Relaxed structures from a DFT study of interstitial Si in LaAlO3 (R-3c)

They can include metastable forms and reference structures, such as a clean host or a free molecule. Learned potentials proposed many of the starting structures, and made any amorphous part.

A periodic cell (Al16La16O48Si, charge +1, atomic moments summing to 0.7 μB), relaxed in r2SCAN with forces of up to 0.31 eV/Å left:
81
Lattice="-5.3688 3.0997 8.7405 -5.3688 -3.0997 -8.7405 0 -6.1993 8.7405" pbc="T T T"
La -5.375 -3.131 -5.484
Al -5.367 -6.167 -4.406
Al -7.997 -1.611 -4.406
O -6.585 -2.293 -3.403
O -5.325 -4.654 -3.329
O -3.931 -2.381 -3.159
Al -5.438 -3.166 -2.239
Si -1.46 -0.888 -2.129
O -6.866 -3.9 -1.259
La -5.382 -6.243 -1.1
La -8.069 -1.572 -1.119
O -5.564 -1.602 -1.066
O -4.202 -4.053 -1.002
La -3.242 -1.895 -0.66
Al -10.719 -0.009 0.008
O -6.599 -5.381 0.987
O -8.023 -3.105 1.047
O -9.326 -0.75 0.991
O -5.385 -7.786 1.069
O -1.286 -0.877 1.147
O -3.904 -5.573 1.18
La -5.471 -3.159 1.178
O -2.692 -3.224 1.219
O -6.672 -0.779 1.197
O -4.051 -0.686 1.185
Al -5.362 -6.243 2.171
Al -8.074 -1.561 2.172
Al -2.68 -1.577 2.27
O -9.506 -2.297 3.14
O -6.799 -6.957 3.152
La -7.98 -4.648 3.193
O -4.119 -2.297 3.248
O -5.374 -4.679 3.265
La -2.678 -4.685 3.266
O -6.811 -2.416 3.334
O -8.079 -0.046 3.314
La -5.357 -0.013 3.259
O -2.644 -0.042 3.292
O -4.134 -7.059 3.373
O -1.433 -2.391 3.365
Al -8.08 1.511 4.313
Al -5.367 -3.126 4.378
O -9.25 -3.81 5.33
O -6.537 0.91 5.346
O -7.962 -6.216 5.419
O -2.558 -6.198 5.407
O -3.928 -3.87 5.382
O -5.388 -1.557 5.447
La -2.691 -1.587 5.44
La -5.366 -6.241 5.464
O -6.583 -3.943 5.548
O -1.228 -3.893 5.54
La -8.058 -1.553 5.468
O -3.885 0.68 5.525
Al -2.696 -4.64 6.541
Al -5.344 -0.065 6.54
Al -8.005 -4.645 6.556
O -4.128 -5.473 7.545
O -9.467 -5.375 7.544
O -8.052 -3.127 7.623
La -5.369 -3.132 7.63
O -6.843 -0.735 7.555
O -5.354 1.57 7.566
O -6.818 -5.487 7.713
O -1.411 -5.52 7.665
O -2.719 -3.165 7.666
O -4.152 -0.851 7.726
Al -8.047 -1.66 8.747
Al -2.697 -1.581 8.709
Al -5.452 -6.176 8.751
O -6.589 -2.297 9.697
La -8.061 -4.686 9.805
La -2.701 -4.695 9.823
O -5.364 -4.628 9.752
La -5.396 -0.026 9.81
O -3.911 -2.38 9.901
Al -5.374 -3.126 10.836
O -6.818 -3.868 11.85
O -5.386 -1.542 11.94
O -4.07 -3.999 11.982
La -4.988 -2.901 13.892

A periodic cell (Al16La16O48Si, charge +3, atomic moments summing to 0.7 μB), relaxed in r2SCAN with forces of up to 0.16 eV/Å left:
81
Lattice="-5.3688 3.0997 8.7405 -5.3688 -3.0997 -8.7405 0 -6.1993 8.7405" pbc="T T T"
Al -5.363 -3.126 -8.691
La -5.379 -3.091 -5.464
Al -5.365 -6.158 -4.416
Al -7.975 -1.597 -4.406
Al -2.75 -1.584 -4.393
O -5.218 -4.598 -3.304
O -6.671 -2.349 -3.333
O -4.01 -2.201 -3.181
Al -5.363 -3.041 -2.21
O -6.75 -3.907 -1.156
La -8.045 -1.591 -1.105
O -5.524 -1.555 -1.062
La -2.684 -1.57 -1.1
O -4.032 -3.756 -1.007
La -5.308 -5.75 -0.772
O -9.366 -0.832 0.978
O -5.215 -7.718 1.096
O -6.735 -5.451 1.094
O -7.913 -3.066 1.072
O -2.521 -3.064 1.074
O -4.026 -0.819 1.057
O -1.338 -0.672 1.115
O -4.024 -5.277 1.199
La -5.378 -2.997 1.158
O -6.697 -0.673 1.181
Al -5.362 -6.203 2.246
Al -8.073 -1.554 2.182
Al -2.656 -1.561 2.175
O -6.693 -7.064 3.221
La -8.041 -4.671 3.25
O -9.384 -2.474 3.224
O -4.04 -2.407 3.206
La -5.339 -0.156 3.18
O -5.521 -4.666 3.32
La -2.675 -4.675 3.267
O -6.71 -2.25 3.329
O -2.737 -0.057 3.289
O -8.279 -0.037 3.284
O -4.027 -6.887 3.351
O -1.358 -2.317 3.351
Al -5.376 -3.127 4.382
O -8.012 -6.197 5.418
O -2.47 -6.193 5.438
O -3.987 -3.954 5.381
La -8.046 -1.534 5.446
O -6.739 0.566 5.36
La -5.385 -6.213 5.453
O -6.768 -3.801 5.511
O -5.228 -1.611 5.488
La -2.695 -1.54 5.463
O -3.941 0.686 5.501
O -9.563 -3.944 5.591
O -1.22 -3.763 5.705
Al -8.021 -4.646 6.56
Al -2.771 -4.648 6.557
Al -5.372 -0.087 6.586
O -9.569 -5.357 7.508
O -4.009 -5.552 7.561
O -1.225 -5.198 7.642
O -6.724 -0.856 7.586
O -5.51 1.565 7.59
O -6.787 -5.409 7.687
O -8.183 -3.093 7.694
La -5.394 -3.091 7.651
O -2.871 -3.109 7.682
O -4.06 -0.706 7.735
Al -5.376 -6.193 8.715
Al -7.998 -1.514 8.767
Al -2.738 -1.531 8.755
O -5.244 -4.602 9.713
La -8.047 -4.654 9.846
La -2.703 -4.645 9.839
O -6.704 -2.356 9.799
La -5.363 -0.009 9.825
O -4.033 -2.198 9.917
Al -5.368 -3.097 10.839
O -6.74 -4.061 11.849
O -3.954 -3.923 11.905
O -5.5 -1.629 12.098
La -5.366 -3.75 13.746
Si -5.435 -1.684 15.188

A periodic cell (Al40La40O120Si, charge +3, atomic moments summing to 0.7 μB), relaxed in r2SCAN:
201
Lattice="-2.6844 -4.6495 13.1107 8.0532 7.7492 8.7405 -13.4219 1.5498 4.3702" pbc="T T T"
O -1.311 2.21 3.242
O -2.832 -0.027 3.289
La -0.008 0.018 3.271
O 1.393 2.41 3.291
Al -8.063 1.539 4.374
Al -2.691 1.519 4.374
O -6.768 0.638 5.427
O -1.383 0.656 5.423
La 0.006 3.095 5.444
O 2.848 3.106 5.45
La -2.716 -1.511 5.476
O -9.459 0.898 5.486
O -4.077 0.851 5.48
O 1.309 0.904 5.502
O -2.549 3.041 5.477
O -7.886 3.092 5.457
La -5.381 3.054 5.45
Al -0.001 0.062 6.532
Al 2.694 4.65 6.546
Al -5.385 -0.009 6.554
Al -2.688 4.55 6.583
O -6.672 -0.906 7.621
O -1.336 -0.809 7.64
La -8.062 1.541 7.641
O -5.542 1.546 7.635
O -0.156 1.573 7.644
O -9.347 3.742 7.614
O -3.995 3.747 7.621
O 1.364 3.781 7.597
La 5.356 6.186 7.643
O -9.347 -0.664 7.656
O -4.002 -0.649 7.682
O -10.908 1.526 7.664
La -2.695 1.536 7.659
O -6.66 3.998 7.665
O -1.323 3.981 7.708
O 4.061 3.985 7.674
Al -10.734 3.097 8.74
Al -5.38 3.092 8.729
Al -0.004 3.112 8.735
Al -2.747 -1.523 8.764
O -1.353 6.89 9.726
O -13.263 0.026 9.834
La -10.723 0.048 9.828
O -7.929 -0.009 9.823
La -5.398 0.008 9.828
O -2.542 0.014 9.836
O -9.449 2.205 9.807
O -4.086 2.209 9.803
O 1.303 2.233 9.807
O -6.768 2.442 9.847
La -2.689 4.626 9.834
La -8.052 4.651 9.825
O -5.21 4.655 9.817
O 0.157 4.665 9.814
La 2.684 4.657 9.834
O 3.989 6.873 9.799
O -1.411 -2.404 9.85
O -4.1 -2.194 9.875
La -0.02 0.133 9.924
O -1.382 2.437 9.872
O 1.306 7.097 9.88
O 6.677 7.074 9.889
Al -2.705 1.55 10.925
Al -8.062 1.553 10.914
Al 2.692 1.558 10.926
Al -5.378 6.205 10.907
Al -0.002 6.203 10.912
Al 5.362 6.184 10.929
O -1.317 5.308 11.95
O -3.999 -3.772 12.048
O -5.554 -1.567 12.025
O -0.166 -1.553 12.042
O -10.888 -1.528 12.042
La -8.055 -1.546 12.017
La -2.698 -1.546 12.029
O -3.979 0.629 11.976
O -9.351 0.666 11.986
O 1.384 0.652 11.985
O -6.676 0.872 12.01
O -1.292 0.898 12.038
La -10.735 3.129 12.018
O -8.213 3.099 12.016
La -5.383 3.098 11.976
O -2.861 3.098 12.008
La 0.003 3.128 12.029
O 2.526 3.089 12.033
O -6.663 5.306 11.981
O 4.054 5.298 11.968
O -3.978 5.566 12.015
O -0.193 7.742 12.011
La 2.681 7.726 12.011
O -5.531 7.752 12.014
O -12.052 0.917 12.076
O 1.37 5.532 12.052
La -2.694 7.751 12.05
La -13.37 -1.1 12.34
Al -10.683 0.039 13.133
Al -5.378 -0.003 13.074
Al -0.003 -0.007 13.12
Al 2.689 4.645 13.104
Al -8.055 4.655 13.097
Al -2.692 4.653 13.085
Al -5.374 9.289 13.126
O -5.216 1.559 14.122
O 4.044 3.769 14.142
La -5.386 -3.151 14.173
O -7.917 -3.086 14.162
O -2.533 -3.111 14.204
O -9.448 -0.884 14.184
O -4.088 -0.903 14.175
O -6.765 -0.653 14.23
O -1.393 -0.665 14.214
La -8.052 1.545 14.17
La -2.676 1.529 14.168
O 0.163 1.546 14.197
La 2.665 1.54 14.194
O -10.564 1.579 14.193
O -6.759 3.773 14.157
O -1.392 3.758 14.169
O -9.43 4.011 14.247
O -4.084 4.02 14.201
O 1.316 3.984 14.238
O -7.888 6.205 14.193
La -5.376 6.196 14.161
O -2.525 6.194 14.191
La 0 6.197 14.196
O 2.846 6.183 14.205
O -4.085 8.38 14.195
La -10.721 -3.091 14.253
O -12.125 -0.597 14.281
Al -5.367 3.098 15.179
Al -8.078 -1.563 15.285
Al -2.662 -1.569 15.28
Al 0.016 3.09 15.288
Al -2.684 7.734 15.301
Al -13.431 -1.553 15.368
O -6.715 2.119 16.23
O -9.361 -2.486 16.338
La -5.35 -0.187 16.252
O -3.919 2.35 16.273
La -8.064 4.622 16.342
La -2.663 4.612 16.326
O -14.728 -2.451 16.379
O -12.031 -2.196 16.428
O -6.676 -2.246 16.392
La -10.757 -0.002 16.401
O -8.259 -0.044 16.397
O -2.79 -0.037 16.364
La 0.022 -0.023 16.376
O -1.262 2.202 16.357
O -9.363 2.437 16.417
O 1.416 2.442 16.405
O -5.52 4.591 16.422
O -0.165 4.638 16.383
La 2.648 4.667 16.399
O 5.184 4.67 16.396
O -3.955 6.8 16.394
O -6.703 7.031 16.467
Al -8.131 1.501 17.447
Al -2.594 1.493 17.433
Al -5.362 6.242 17.431
Al 2.695 1.544 17.482
Al -0.024 6.196 17.469
La -5.374 2.444 18.105
O -6.766 0.568 18.498
O -1.345 0.671 18.529
O -2.61 3.084 18.548
O 1.255 5.3 18.549
La -13.419 -1.557 18.593
O -12.127 0.656 18.554
O -3.965 0.694 18.585
O -9.454 0.896 18.602
O 1.307 0.905 18.608
O -7.859 3.086 18.562
La 0.013 3.074 18.556
O 2.842 3.111 18.563
O -1.463 5.542 18.564
O -4.207 5.325 18.694
O -6.601 5.511 18.786
Si -5.433 4.503 19.558
Al -10.737 -0.012 19.664
Al -8.138 4.651 19.677
Al -2.645 4.664 19.662
Al 2.656 4.651 19.665
O -4.187 3.922 20.62
La -8.067 1.502 20.743
La -2.668 1.497 20.735
O -5.529 1.566 20.701
O -9.3 3.734 20.749
O 1.348 3.748 20.707
O -10.89 1.545 20.76
O -0.173 1.544 20.764
O -1.39 3.946 20.793
O -6.577 4.147 20.767
Al -0.02 3.091 21.847
Al -5.381 3.076 21.908
O -9.446 2.207 22.917
O -6.787 2.479 22.92
La -8.092 4.675 22.992
O -5.2 4.671 22.966

A periodic cell (Al16La16O48Si, charge +3, atomic moments summing to 0.8 μB), relaxed in r2SCAN with forces of up to 0.39 eV/Å left:
81
Lattice="-5.3688 3.0997 8.7405 -5.3688 -3.0997 -8.7405 0 -6.1993 8.7405" pbc="T T T"
La -5.411 -3.121 -5.409
O -5.169 -4.66 -3.353
O -6.765 -2.464 -3.27
O -4.092 -2.209 -3.283
Al -5.321 -3.163 -2.2
La -7.807 -1.323 -1.338
O -3.909 -3.828 -1.166
La -5.253 -6.33 -1.129
O -6.518 -4.171 -1.14
La -2.701 -1.579 -1.132
O -5.439 -1.615 -1.048
Al -7.753 -4.912 -0.085
O -9.306 -1.328 0.785
O -4.109 -5.439 1.022
O -7.641 -3.095 1.021
O -6.738 -5.745 1.079
La -5.24 -3.114 1.078
O -2.871 -3.113 1.089
O -4.083 -0.801 1.123
O -1.369 -0.807 1.141
O -6.735 -0.572 1.139
O -5.121 -7.985 1.176
Al -5.341 -6.286 2.179
Al -7.957 -1.504 2.238
Al -2.794 -1.492 2.244
O -9.354 -2.525 3.129
O -5.478 -4.645 3.222
O -8.318 -0.013 3.204
O -6.597 -7.128 3.292
O -3.939 -6.846 3.302
La -8.006 -4.667 3.296
O -4.027 -2.377 3.307
O -6.661 -2.178 3.345
La -5.343 -0.024 3.321
O -2.803 0.025 3.274
La -2.812 -4.71 3.402
O -1.416 -2.238 3.417
Al -10.714 -3.136 4.42
Al -5.362 -3.09 4.388
Al -8.059 1.498 4.359
O -7.886 -6.173 5.393
La -5.303 -6.204 5.429
O -9.402 -3.988 5.433
O -4.053 -4.025 5.424
O -6.817 0.552 5.41
O -4.122 0.944 5.38
O -2.51 -6.228 5.46
O -6.727 -3.771 5.455
O -1.357 -3.78 5.548
La -8.046 -1.576 5.466
La -2.661 -1.562 5.465
O -5.162 -1.559 5.577
Al -8.009 -4.631 6.512
Al -5.394 0.048 6.544
Al -2.665 -4.682 6.583
O -5.61 1.602 7.507
O -3.95 -5.592 7.612
O -9.309 -5.544 7.624
O -6.608 -5.346 7.603
O -8.102 -3.14 7.625
La -5.396 -3.113 7.629
O -2.916 -3.14 7.634
O -3.733 -0.371 7.61
O -1.286 -5.308 7.733
O -6.596 -0.89 7.73
Al -8.104 -1.626 8.686
Al -5.368 2.983 8.699
Al -5.326 -6.174 8.751
Si -3.802 0.047 9.203
O -5.165 -4.51 9.743
O -3.975 -1.716 9.699
La -2.655 -4.786 9.834
La -8.039 -4.655 9.835
O -6.814 -2.451 9.891
La -6.021 -0.19 10.226
Al -5.434 -3.171 10.998
O -3.903 -3.691 11.904
O -6.639 -4.095 12.011
O -5.568 -1.637 12.1
Al -2.683 -4.639 13.054
La -5.371 -3.115 14.216

A periodic cell (Al16La16O48Si, charge +3, atomic moments summing to 0.8 μB), relaxed in r2SCAN with forces of up to 0.45 eV/Å left:
81
Lattice="-5.3688 3.0997 8.7405 -5.3688 -3.0997 -8.7405 0 -6.1993 8.7405" pbc="T T T"
La -5.366 -3.095 -5.457
O -5.381 -4.516 -3.417
O -6.732 -2.253 -3.261
O -4.056 -2.185 -3.31
Al -5.337 -2.949 -2.245
La -5.933 -5.662 -1.424
O -4.015 -3.877 -1.208
La -7.981 -1.649 -1.087
La -2.722 -1.593 -1.099
O -5.313 -1.535 -1.07
O -6.772 -3.673 -1.04
Al -2.762 -4.669 0.032
O -4.907 -7.68 0.855
O -2.605 -2.996 0.958
O -6.809 -0.694 1.017
O -6.79 -5.469 1.062
O -8.06 -3.096 1.127
La -5.369 -3.042 1.12
O -1.481 -0.511 1.074
O -4.105 -5.138 1.183
O -4.134 -0.803 1.202
O -9.567 -0.951 1.27
Al -5.318 -6.147 2.117
Al -8.072 -1.593 2.221
Al -2.682 -1.528 2.153
O -6.578 -7.16 3.113
O -1.225 -2.275 3.104
O -3.907 -6.887 3.232
La -8.016 -4.65 3.217
O -6.597 -2.251 3.189
La -2.7 -4.634 3.256
O -3.924 -2.468 3.291
O -8.095 -0.04 3.328
La -5.332 -0.029 3.29
O -5.513 -4.696 3.35
O -2.747 -0.06 3.364
O -9.254 -2.518 3.469
Al -8.018 -7.727 4.328
Al -0.071 -3.073 4.317
Al -5.402 -3.096 4.363
O -7.923 -6.105 5.286
La -5.313 -6.213 5.376
O -1.539 -3.662 5.361
La -8.071 -1.49 5.447
O -5.275 -1.492 5.387
La -2.826 -1.454 5.36
O -2.533 -6.141 5.466
O -4.191 -3.964 5.526
O -6.865 -3.622 5.465
O -6.78 0.716 5.536
O -4.066 0.91 5.496
O -9.589 -4.043 5.987
Al -7.843 -4.734 6.463
Al -2.744 -4.601 6.48
Al -5.406 -0.019 6.57
O -6.456 -5.369 7.465
O -0.777 -5.168 7.586
La -5.357 -3.09 7.65
O -6.73 -1.052 7.608
O -4.041 -0.725 7.64
O -9.085 -5.814 7.74
O -3.75 -5.539 7.727
O -2.857 -3.077 7.661
O -5.544 1.444 7.745
Si -9.787 -4.366 7.924
O -8.285 -3.44 7.965
Al -5.307 -6.194 8.711
Al -2.811 -1.491 8.807
Al -5.386 2.872 8.839
O -5.31 -4.611 9.772
La -2.726 -4.605 9.833
La -5.422 -0.084 9.838
O -4.125 -2.226 9.856
O -6.792 -2.346 9.953
La -7.819 -4.722 10.064
Al -5.344 -3.091 10.963
O -3.927 -3.857 11.939
O -6.585 -4.005 12.072
O -5.378 -1.603 12.166
Al -8.019 -4.633 13.145
La -5.357 -3.16 14.168

A periodic cell (Al16La16O48Si, charge +4), relaxed in HSE06 with forces of up to 0.17 eV/Å left:
81
Lattice="-5.3688 3.0997 8.7405 -5.3688 -3.0997 -8.7405 0 -6.1993 8.7405" pbc="T T T"
La -5.593 -3.096 -5.458
O -5.246 -4.603 -3.346
O -6.707 -2.325 -3.266
O -4.069 -2.088 -3.073
Al -5.395 -3.058 -2.148
O -6.715 -4.003 -1.18
La -5.428 -6.202 -1.094
La -8.081 -1.572 -1.139
O -4.051 -3.787 -1.038
La -2.718 -1.529 -1.041
O -5.645 -1.545 -0.888
Al -2.705 -4.665 -0.012
Al -8.042 -4.633 0.012
O -9.442 -1.02 0.875
O -6.711 -5.545 1
O -2.544 -3.15 1.054
O -7.733 -3.091 1.097
La -5.314 -3.136 1.067
O -4.004 -0.855 1.073
O -1.339 -0.767 1.087
O -5.245 -7.795 1.155
O -4.047 -5.342 1.16
O -6.841 -0.374 1.579
Al -8.293 -1.724 2.066
Al -2.598 -1.657 2.111
Al -5.396 -6.149 2.211
O -9.446 -2.616 3.118
O -5.647 -4.456 3.217
O -4.008 -2.378 3.204
O -6.715 -6.968 3.262
La -8.083 -4.706 3.276
La -2.715 -4.598 3.278
O -1.345 -2.338 3.289
O -8.707 -0.018 3.256
Si -7.127 -0.003 3.265
La -4.685 -0.003 3.286
O -2.577 -0.004 3.284
O -4.076 -6.702 3.433
O -6.853 -1.719 3.475
Al -7.968 -7.642 4.445
Al -5.322 -3.063 4.432
Al -2.913 -7.58 4.487
O -6.857 0.375 4.957
O -9.419 -3.959 5.395
O -4.016 -4.031 5.364
O -2.369 -6.205 5.454
O -7.914 -6.146 5.493
La -5.429 -6.121 5.522
O -6.721 -3.717 5.529
O -5.053 -1.573 5.495
La -2.582 -1.615 5.548
O -4.005 0.862 5.488
O -1.345 -3.752 5.554
La -8.201 -1.659 5.602
Al -2.675 -4.668 6.544
Al -5.325 -0.074 6.54
Al -8.074 -4.637 6.562
O -5.653 1.538 7.44
O -4.019 -5.573 7.533
O -6.724 -0.897 7.521
O -9.421 -5.519 7.587
O -8.269 -3.103 7.645
La -5.361 -3.103 7.649
O -2.885 -3.102 7.649
O -1.35 -5.304 7.733
O -6.724 -5.311 7.767
O -4.016 -0.631 7.761
Al -5.398 3.055 8.7
Al -5.33 -6.128 8.763
La -2.587 -4.588 9.744
La -8.202 -4.546 9.681
O -5.053 -4.616 9.791
O -6.723 -2.478 9.763
La -5.431 -0.08 9.772
O -4.015 -2.164 9.935
Al -5.323 -3.138 10.862
O -6.86 -4.485 11.805
O -4.008 -3.83 12.09
O -5.653 -1.755 12.081
Al -5.397 -0.054 13.083
La -5.312 -3.061 14.229

A periodic cell (Al16La16O48Si, charge +3, net moment 1 μB), relaxed in HSE06 with forces of up to 0.29 eV/Å left:
81
Lattice="-5.3688 3.0997 8.7405 -5.3688 -3.0997 -8.7405 0 -6.1993 8.7405" pbc="T T T"
La -5.416 -3.104 -5.453
Al -2.753 -1.529 -4.295
O -6.603 -2.354 -3.384
O -5.302 -4.714 -3.19
O -3.952 -2.397 -3.223
Al -5.373 -3.089 -2.166
O -6.81 -3.856 -1.158
La -5.49 -6.154 -1.142
La -8.09 -1.571 -1.089
La -2.705 -1.555 -1.062
O -5.522 -1.504 -1.096
O -4.121 -3.769 -0.945
Al -2.704 -4.596 -0.021
Al -5.383 -0.014 -0.027
Al -0.07 -0.042 -0.017
O -9.39 -0.887 0.947
O -6.69 -5.513 0.957
O -4.033 -5.409 1.144
O -2.588 -3.154 1.146
La -5.366 -3.141 1.113
O -4.034 -0.859 1.064
O -1.317 -0.834 1.108
O -5.367 -7.804 1.172
O -7.913 -3.142 1.178
O -6.771 -0.59 1.221
Al -5.437 -6.181 2.221
Al -8.112 -1.614 2.182
Al -2.626 -1.606 2.16
Si -6.653 0.698 2.35
O -8.129 0.172 3.045
O -6.822 -6.908 3.23
O -5.539 -4.595 3.199
O -2.587 0.023 3.235
La -8.066 -4.669 3.283
La -2.723 -4.64 3.295
O -3.982 -2.455 3.273
O -9.441 -2.273 3.252
O -4.144 -6.878 3.446
O -1.349 -2.283 3.37
O -6.733 -2.187 3.415
La -4.832 -0.329 3.739
Al -8.001 -7.712 4.407
Al -5.396 -3.192 4.403
O -9.366 -3.981 5.305
O -6.631 0.663 5.287
O -4.024 -4.063 5.363
O -7.98 -6.251 5.54
O -2.551 -6.272 5.54
La -5.413 -6.204 5.488
O -6.699 -3.894 5.507
O -1.317 -3.895 5.521
La -8.06 -1.571 5.47
La -2.547 -1.641 5.544
O -5.21 -1.679 5.634
O -3.881 0.712 5.627
Al -8.08 -4.654 6.489
Al -2.716 -4.679 6.572
Al -5.399 -0.003 6.641
O -8.243 -3.026 7.541
O -5.52 1.61 7.548
O -9.525 -5.38 7.566
La -5.375 -3.09 7.644
O -2.813 -3.039 7.559
O -6.822 -0.742 7.566
O -4.107 -5.387 7.68
O -6.802 -5.324 7.747
O -1.443 -5.341 7.785
O -4.138 -0.684 7.871
Al -2.717 -1.556 8.762
La -8.429 -4.434 9.467
O -6.681 -2.398 9.671
La -2.66 -4.67 9.852
O -3.978 -2.436 9.9
La -5.414 -0.006 9.851
O -5.52 -4.766 10.011
Al -5.373 -3.061 10.923
O -6.891 -3.967 11.802
O -5.518 -1.556 11.963
O -4.14 -3.88 12.171
Al -5.368 -0.024 13.104
La -5.371 -3.119 14.219

A periodic cell (Al16La16O48Si, charge +2), relaxed in HSE06:
81
Lattice="-5.3688 3.0997 8.7405 -5.3688 -3.0997 -8.7405 0 -6.1993 8.7405" pbc="T T T"
La -5.402 -3.102 -5.459
Al -2.744 -1.536 -4.319
O -6.596 -2.328 -3.375
O -5.313 -4.706 -3.202
O -3.95 -2.395 -3.223
Al -5.374 -3.089 -2.167
O -6.817 -3.855 -1.163
La -5.473 -6.168 -1.135
La -8.087 -1.561 -1.071
La -2.715 -1.554 -1.069
O -5.505 -1.511 -1.089
O -4.134 -3.79 -0.952
Al -2.713 -4.598 -0.02
Al -0.072 -0.035 -0.015
O -6.685 -5.517 0.943
O -9.435 -0.916 0.964
La -5.363 -3.119 1.128
O -2.608 -3.135 1.125
O -4.059 -0.843 1.096
O -1.349 -0.818 1.081
O -6.84 -0.57 1.134
O -5.348 -7.808 1.177
O -4.026 -5.417 1.15
O -7.906 -3.139 1.179
Al -5.435 -6.184 2.214
Al -8.106 -1.592 2.179
Al -2.624 -1.605 2.153
Si -6.552 0.64 2.414
O -8.164 0.176 3.033
O -6.826 -6.898 3.221
O -5.553 -4.598 3.19
O -2.533 0.03 3.228
La -8.078 -4.665 3.283
La -2.721 -4.663 3.291
O -3.955 -2.511 3.273
O -9.416 -2.292 3.268
O -1.326 -2.294 3.333
O -6.713 -2.187 3.395
O -4.159 -6.871 3.459
La -4.752 -0.378 3.815
Al -7.993 -7.704 4.404
Al -5.401 -3.207 4.401
O -9.39 -3.975 5.333
O -6.636 0.67 5.312
O -4.046 -4.085 5.372
O -2.539 -6.271 5.53
O -7.989 -6.233 5.512
La -5.417 -6.206 5.492
O -6.728 -3.887 5.477
O -1.341 -3.877 5.506
La -8.032 -1.557 5.457
La -2.548 -1.634 5.545
O -5.24 -1.71 5.684
O -3.876 0.755 5.674
Al -8.085 -4.652 6.489
Al -2.716 -4.68 6.57
Al -5.408 0.003 6.662
O -9.499 -5.402 7.584
O -8.228 -3.033 7.551
O -2.835 -3.036 7.556
O -6.834 -0.732 7.574
O -5.542 1.616 7.556
O -4.085 -5.415 7.68
O -6.783 -5.331 7.686
La -5.388 -3.107 7.661
O -1.427 -5.316 7.776
O -4.148 -0.678 7.886
Al -5.397 -6.202 8.719
Al -2.718 -1.554 8.764
La -8.372 -4.46 9.511
O -6.679 -2.345 9.681
O -5.549 -4.705 9.914
La -2.679 -4.675 9.865
O -3.979 -2.421 9.907
La -5.418 -0.003 9.86
Al -5.387 -3.075 10.916
O -6.921 -3.936 11.775
O -5.505 -1.569 11.977
O -4.138 -3.901 12.153
Al -5.368 -0.025 13.105
La -5.362 -3.14 14.211

A periodic cell (Al16La16O48Si, charge +1, net moment 1 μB), relaxed in HSE06 with forces of up to 0.22 eV/Å left:
81
Lattice="-5.3688 3.0997 8.7405 -5.3688 -3.0997 -8.7405 0 -6.1993 8.7405" pbc="T T T"
La -5.754 -3.318 -5.141
Al -2.662 -1.549 -4.317
O -5.255 -4.681 -3.247
O -4.093 -2.178 -3.189
O -6.819 -2.397 -3.148
Al -5.358 -3.111 -2.1
La -5.328 -6.21 -1.08
O -6.624 -4.061 -1.071
O -3.955 -3.801 -1.105
La -2.654 -1.577 -1.084
La -8.032 -1.533 -1.072
O -5.481 -1.632 -0.976
Al -8.027 -4.653 0.03
Al -2.679 -4.566 -0.014
Al -5.291 -0.062 -0.009
Al -0.018 -0.023 -0.012
O -7.948 -3.022 1.008
O -2.624 -3.033 1.014
O -5.303 -7.752 1.097
O -4.046 -5.324 1.107
La -5.36 -3.119 1.111
O -1.464 -0.652 1.096
O -6.78 -0.599 1.101
O -6.753 -5.486 1.158
O -4.131 -0.855 1.196
O -9.545 -0.818 1.275
Al -5.386 -6.186 2.206
Al -8.023 -1.603 2.199
Al -2.731 -1.594 2.175
O -1.294 -2.396 3.217
O -6.608 -2.244 3.213
O -6.676 -7.117 3.3
O -4.005 -7.007 3.264
La -8.025 -4.682 3.288
O -5.433 -4.72 3.345
La -2.659 -4.671 3.273
O -9.298 -2.551 3.296
O -3.945 -2.52 3.284
La -5.368 0.008 3.266
O -8.269 -0.083 3.391
O -2.82 -0.093 3.39
Al -5.367 -3.118 4.359
O -7.967 -6.168 5.405
O -2.567 -6.15 5.371
O -6.812 -3.739 5.397
O -5.259 -1.522 5.413
La -5.359 -6.234 5.462
O -9.499 -3.994 5.542
O -1.435 -3.735 5.502
La -8.064 -1.567 5.48
La -2.732 -1.612 5.531
O -6.775 0.711 5.502
O -4.112 0.924 5.497
O -4.118 -3.945 5.56
Al -8.05 -4.664 6.475
Al -2.665 -4.683 6.572
Al -5.359 0.009 6.561
O -6.523 -5.383 7.475
O -3.879 -5.658 7.647
O -1.217 -5.368 7.594
O -8.135 -3.031 7.554
La -5.274 -3.036 7.576
O -6.632 -0.867 7.629
O -3.941 -0.758 7.597
O -9.262 -5.567 7.68
O -2.79 -3.177 7.75
O -5.42 1.497 7.747
La -7.474 -4.338 9.386
O -5.129 -4.58 9.744
La -2.657 -4.668 9.857
O -6.678 -2.193 9.916
O -4.037 -2.143 9.914
La -5.367 -0.016 9.856
Si -9.256 -5.388 10.848
Al -5.287 -3.069 10.98
O -6.635 -4.044 11.969
O -3.948 -3.848 11.986
O -5.455 -1.658 12.16
Al -2.727 -4.636 13.146
Al -5.356 -0.086 13.147
La -5.364 -3.116 14.225
